- HfSnS4 (space group P21/m): hybrid DFT (HSE06) calculated band gap 0.76 eV
- orthorhombic HfTa2TiSi4 (space group Pmmm), at 15 GPa: PET-OMat-S (machine-learned potential) volume 14.7 Å³/atom
- SnGe2Te3 (space group P1), P1 order with 56% unlike pairs: DFT (PBE) formation energy -0.15 eV/atom
- tetragonal SrTi2ZrO6 (space group P4/mmm), at 4 GPa: DFT (r2SCAN) volume 11.4 Å³/atom
- TiNb2TaC4 (space group P2/m), -0.8% biaxial strain in the (010) plane: DFT (r2SCAN) lattice constant a 5.392 Å, lattice constant b 3.158 Å, lattice constant c 5.401 Å, density 8.855 g/cm³, mean distance to the nearest neighbour 2.194 Å, shortest distance from Ta to its first shell of neighbours 2.194 Å
- cubic LaAlO3, (111) plane strained biaxially by -2.4%: DFT (PBEsol) energy relative to the unstrained cell 19.96 meV/atom, mean in-plane stress, positive in tension -12.61 GPa
- rhombohedral Pb3Ge7 (space group R3m): SCAN density of states within about 0.2 eV of the Fermi level 0.145 states/eV per atom
- orthorhombic NiCoPt2 (space group Cmmm), (010) plane strained biaxially by +2%: DFT (PBEsol) density of states within about 0.2 eV of the Fermi level 1.293 states/eV per atom, mean Fermi velocity 2.888 10⁵ m/s, spin polarisation near the Fermi level -60.61 %, largest spin moment on one atom 1.907 μB, energy relative to the unstrained cell 10.08 meV/atom, mean in-plane stress, positive in tension 5.989 GPa
- cubic AgMnF3 (space group Pm-3m): MACE-MPA-0 (machine-learned potential) (remark: not the ground state) volume 14.7 Å³/atom
- cubic MgAgN (space group F-43m): LAK volume 14.2 Å³/atom
- orthorhombic InAlAsSb (space group Pmm2): PET-MAD-S 1.6 (machine-learned potential) formation energy -0.33 eV/atom
- monoclinic YBAlN3 (space group P2_1): DFT (PBE) density 4.495 g/cm³, mean distance to the nearest neighbour 1.751 Å, lattice constant a 5.305 Å, lattice constant b 4.845 Å, lattice constant c 5.455 Å, β of the conventional cell 117.3 °
- CdHg4SSe4 (space group Imm2): Stillinger-Weber (force field) (remark: without LO-TO splitting) highest zone-center phonon frequency 349 cm-1
- orthorhombic Sr4CoMoO8 (space group Cmmm): PBE+U largest spin moment on one atom 2.710 μB
- orthorhombic LaNiC2 (space group Amm2): DFT (r2SCAN) (remark: doubtful: it includes the strain energy of another functional's geometry) formation energy -0.41 eV/atom
- tetragonal Ga3AlAs4 (space group P-4m2), (001) plane strained biaxially by +1%: DFT (PBE) lowest optical phonon at the zone centre (negative if imaginary) 66.44 cm⁻¹
- vacancy-ordered double perovskite Rb2SnBr6 (space group Fm-3m), +3% equibiaxial strain in (110), other strain components zero: DFT (PBEsol) (remark: doubtful) mean electronic relative permittivity 3.407, long-wavelength refractive index (mean over directions) 1.846
- NbSSe, two-dimensional crystal, +0.75% equibiaxial in-plane strain: DFT (PBE) (remark: doubtful) work function 5.66 eV
- monoclinic ZrTi2GeO8 (space group P2), +3% [010] uniaxial strain, lateral dimensions fixed: DFT (PBE) (remark: doubtful) hole mass (harmonic mean over directions) 3.723 m_e
- tetragonal Sr2TiIrS6 (space group I4/m), at 3 GPa: DFT (PBE) density of states within about 0.2 eV of the Fermi level 0.414 states/eV per atom
- orthorhombic Na2PtO3 (space group Fddd), (001) plane strained biaxially by -2%: DFT (PBE) volume 11.3 Å³/atom; vs experiment: unstrained Na2PtO3 (Fddd): volume = 11.17 Å³/atom (diffraction)
- hexagonal CdZnO2 (space group P-6m2): DFT (PBE) density 6.129 g/cm³, mean distance to the nearest neighbour 2.157 Å, lattice constant a 3.736 Å, lattice constant c 4.702 Å, mean distance from the Cd site to its 5 nearest neighbours 2.235 Å
- MgSnO2 (space group P4mm), at 1 GPa: DFT-LDA volume 16.0 Å³/atom
- trigonal Ge5Si3 (space group P3m1), uniaxially strained by +1.6% along [1-100]: DFT (PBEsol) mean transverse strain -0.306 %
- orthorhombic Cd2ZnS2Se (space group Imm2): DFT (PBE) lattice constant a 4.112 Å, lattice constant b 4.146 Å, lattice constant c 17.73 Å, density 4.762 g/cm³, mean distance to the nearest neighbour 2.498 Å
- trigonal Li2PbSiO4 (space group P3_121): PBE0@PBE calculated band gap 4.83 eV
- monoclinic WNbMo2 (space group P2/m): PET-OMAD-S (machine-learned potential) lowest optical phonon at the zone centre (negative if imaginary) 151.7 cm⁻¹
- wurtzite GaP (space group P63mc): DFT (PBEsol) volume 20.1 Å³/atom; vs experiment: GaP (F-43m): volume = 20.24 Å³/atom (diffraction)
- ZnB2I8 (space group P-3m1): vdW-DF mean electron effective mass 0.57 m_e
- trigonal MgCuZn4O6 (space group P3m1), (0001) plane strained biaxially by +1.5%: DFT (PBE) lattice constant a 3.328 Å, lattice constant c 15.56 Å, density 4.954 g/cm³, mean distance to the nearest neighbour 2.002 Å, shortest distance from O to its first shell of neighbours 1.990 Å, longest distance from O to its first shell of neighbours 2.048 Å
- tetragonal ScLi2 (space group I4/mmm), in the ScAg2 lattice: PW91 calculated band gap 0.00 eV
- monoclinic In2GaAlO6 (space group Cm): hybrid DFT (HSE06) calculated smallest direct gap 3.349 eV